Calculated properties

- Cu2 Si2 Sr1 in I4/mmm: DFT (r2SCAN) shear modulus 62 GPa, modulus of elasticity 152 GPa
- Br3 In1 in P-3: DFT (r2SCAN) V/N 30.4 Å^3/atom [experiment: Br3 In1 (C2/m): volume = 30.33 Å³/atom (diffraction)]
- Ta2Nb2C3S2 in P-3m1, gap: HSE06: Meep, on r2SCAN+D4 two-pitch best-focus delta of the mask 5.4 nm, contrast of the reticle's dense line/space pattern 94.4 %
- 2H-CuAlO2 in P63/mmc, temperature: 300: DFT (r2SCAN) lattice contribution to the c-axis thermal conductivity at room temperature from Boltzmann transport theory at the r2SCAN level 79.63 W/(m·K) [experiment: CuAlO2 (delafossite, R-3m): thermal conductivity = 3.5 W/(m K) (298 K, bulk material)]
- Ag5 Ca1 in P6/mmm: DFT (r2SCAN) V/N 20.8 Å^3/atom
- Ge1 Nb2 in Fddd: a learned potential, harmonic, on a structure that the potential relaxed and DFT didn't lowest zone-center optical phonon frequency (MLIP, imaginary shown as negative) 60 cm-1, highest zone-centre mode wavenumber from an ML force field neglecting LO/TO splitting 320 cm-1, phonon ω_min over cell-doubling q (ML potential, < 0 if imaginary) 53 cm-1, imaginary soft-mode frequency from an ML potential (most negative value, 0 if none) 0 cm-1, upper limit of the phonon spectrum predicted by an ML potential 320 cm-1, first moment of the normalised phonon DOS from a machine-learned potential 186 cm-1
- Cs1 Ga1 Hg1 Te3 in C2/c, temperature: 300: DFT (r2SCAN) lattice contribution to the c-axis thermal conductivity at room temperature from Boltzmann transport theory at the r2SCAN level 0.16 W/(m·K)
- Co1 Pt3 in Cmmm, double counting: fixed, bands: r2scan, kelvin: 600: r2SCAN+DMFT at 600 K with a fixed double counting, paramagnetic, with an assumed rate for phonons DMFT resistivity at 600 K 26 μΩ-cm, Seebeck coefficient S at T = 600 K from dynamical mean-field theory -14 μV/K